First-principles data

monoclinic Re1 S4 W1 in P21/m (at p = 3 GPa) was studied in r2SCAN+D3(BJ), where its volume per atom equals 17 A^3/atom.

CrMnP2S6 in C2 (+1% biaxial strain in the (001) plane) was studied in vdW-DF, where its electronic density of states near the Fermi level (within about 0.2 eV) equals 0.452 states/eV per atom, its spin polarisation near the Fermi level equals 49.03 %, its largest atomic spin magnetic moment equals 4.294 μB, its strain-induced change in total energy equals 1.643 meV per atom and its direction-averaged in-plane stress σip (positive for tension) equals 1.185 GPa.

orthorhombic ordered Ba0.5Sr0.5Zr0.5Ti0.5O3 in Pmm2 was studied in rSCAN, where its calculated smallest direct gap equals 3.194 eV.

Within LDA, Co3Au3PdZn in P4mm is found to have an electronic density of states near the Fermi level (within about 0.2 eV) of 1.091 states/eV per atom, a spin polarisation near the Fermi level of -73.17 % and a largest atomic spin magnetic moment of 1.763 μB.

rhombohedral Mo1 S1 Te1 in R3m (under biaxial strain of -0.8% in the (0001) plane) was studied in r2SCAN+D3(BJ), where its volume per atom equals 21 A^3/atom.

Within PBE, cubic Ni1 Sb1 Y1 in F-43m is found to have a volume per atom of 21 A^3/atom. Measurements on it find a volume of 20.96 Å³/atom (diffraction).

Within PBE, zircon-type calcium chromate (remark: without LO-TO splitting) is found to have a top zone-centre optical mode of 913 cm-1.

rhombohedral ordered In0.5Al0.5P0.5As0.5 in R3m (under biaxial strain of +1% in the (0001) plane) was studied in PBEsol (remark: without LO-TO splitting), where its top zone-centre optical mode equals 365 cm-1.